Calculated properties

Crystal & Symmetry & Case & measured & Method & Remark & ω$_{max}$(Γ) [cm^-1] \\
\hline
Cu-Co compound Cu$_7$Co & Fm$\bar{3}$m, cubic & in the Rh$_7$Co lattice & - & DFT-r2SCAN & without LO-TO splitting & 179 \\
TaWV2S8 & Pmm2 & +1.6% biaxial strain in the (010) plane & - & rVV10 & without LO-TO splitting & 384 \\
YSc$_2$InN (yttrium scandium indium nitride) & P4/mmm, tetragonal & -0.75% uniaxial deformation along [110] & - & HSE12 & without LO-TO splitting & 479 \\
Sc-Ni-Cu compound Sc$_4$NiCu$_3$ & P4/mmm, tetragonal & - & - & PET-OMat-S (machine-learned potential) & without LO-TO splitting & 243 \\
Sr$_2$Au$_4$ZnAgAl$_4$ & C2/m, monoclinic & at 0.5 GPa & - & DFT-PBEsol & without LO-TO splitting & 306 \\
Ca-Fe-Al compound CaFe$_2$Al$_3$ & P4/mmm, tetragonal & [110], [001] shear strain component = +1.12% & - & MACE-MPA-0 (machine-learned potential) & without LO-TO splitting & 279 \\
Mn-Fe compound MnFe$_3$ & Pm$\bar{3}$m, cubic & - & - & DFT (LDA) & doubtful; without LO-TO splitting & 216 \\
SrV$_2$O$_6$ (strontium vanadium oxide) & C2/m, monoclinic & - & - & MACE-MPA-0 (machine-learned potential) & without LO-TO splitting & 972 \\
Na$_2$BeGeSe$_3$S & P1, triclinic & - & - & DFT-PBEsol & without LO-TO splitting & 546 \\
tetragonal CFeMgNi$_2$ & P4/mmm & - & - & DFT-r2SCAN & doubtful; without LO-TO splitting & 600 \\
In$_4$NAs$_2$Bi & P3m1, trigonal & - & - & PET-MAD-S 1.6 (machine-learned potential) & without LO-TO splitting & 489 \\
Hg$_4$BeS$_4$Se & R3m, rhombohedral & - & - & MACE-MPA-0 (machine-learned potential) & without LO-TO splitting & 522 \\
Rb$_4$AuHCl$_2$ & P2/m, monoclinic & in the Cs$_4$AuHCl$_2$ lattice & - & DFT-HSE06 & without LO-TO splitting & 319 \\
V-Cu-Ni compound VCuNi & P$\bar{6}$m2, hexagonal & - & - & DFT-r2SCAN & without LO-TO splitting & 281 \\
Zn-Zr-Sn compound ZnZr$_6$Sn & P$\bar{6}$m2, hexagonal & - & - & PET-OMAD-S (machine-learned potential) & without LO-TO splitting & 210 \\
Rh-Ni compound Rh$_4$Ni & I4/m, tetragonal & at 2.5 GPa & - & DFT-r2SCAN & without LO-TO splitting & 237 \\
BaAg2SiS3Se & P1 & - & - & PET-OMat-S+D3(BJ) (machine-learned potential) & without LO-TO splitting & 509 \\
AgAsSe & Pnma, orthorhombic & - & - & DFT-r2SCAN & without LO-TO splitting & 266 \\
TlLaSTe & R3m, rhombohedral & - & - & PET-MAD-S 1.6 (machine-learned potential) & without LO-TO splitting & 181 \\
KCdSbCl$_6$ & P312, trigonal & biaxial ε$_∥$ = -2%, (0001) plane & - & DFT-r2SCAN & without LO-TO splitting & 252 \\
Zr$_3$SeS$_5$ & R3, rhombohedral & - & - & HSE06+D3 & without LO-TO splitting & 334 \\
Ta-Nb-W compound Ta$_2$NbW$_5$ & P$\bar{4}$m2, tetragonal & - & - & SevenNet-l3i5 (machine-learned potential) & without LO-TO splitting & 201 \\
MgLaCu2 & P63/mmc & - & - & PET-OMAD-S (machine-learned potential) & without LO-TO splitting & 231 \\
Zr$_3$RhSi$_3$Ge$_2$ & P$\bar{6}$2m, hexagonal & - & - & PET-MAD-S 1.6 (machine-learned potential) & without LO-TO splitting & 287 \\
Fe-Ni-Al compound FeNiAl$_2$ & P4/mmm, tetragonal & in the FePdAl$_2$ lattice & - & DFT-PBEsol & without LO-TO splitting & 327 \\
ordered BaGa$_{0.5}$Al$_{0.5}$ & R3m, rhombohedral & biaxial ε$_∥$ = +1.5%, (0001) plane & - & DFT-PBEsol & without LO-TO splitting & 287 \\
alpha-quartz SiO2 & P3221 & +0.5% uniaxial strain along [0001] & unstrained SiO2 (P3221): highest zone-centre phonon = 1157 cm⁻¹ (1.5 K, infrared reflectivity fit) & DFT-r2SCAN & without LO-TO splitting & 1164 \\
Li$_6$OTe$_2$ & P$\bar{3}$m1, trigonal & - & - & PBEsol+D4 & without LO-TO splitting & 529 \\
BaTiS$_3$ (barium titanium sulfide) & C2/m, monoclinic & in the BaHfS$_3$ lattice & unstrained BaTiS3 (hexagonal room-temperature phase, P63cm): highest zone-centre phonon = 385 cm⁻¹ (300 K, polarized Raman) & PET-OMAD-S (machine-learned potential) & without LO-TO splitting & 354 \\
InGa$_2$BSb$_4$ & Pm, monoclinic & biaxial ε$_∥$ = +1%, (001) plane & - & DFT-PBEsol & without LO-TO splitting & 483 \\
PtSn$_2$Se$_6$ (platinum tin selenide) & R$\bar{3}$, rhombohedral & - & - & rVV10 & without LO-TO splitting & 213 \\
Nb-Rh-Ir compound NbRhIr$_2$ & P4/mmm, tetragonal & - & - & DFT-r2SCAN & without LO-TO splitting & 205 \\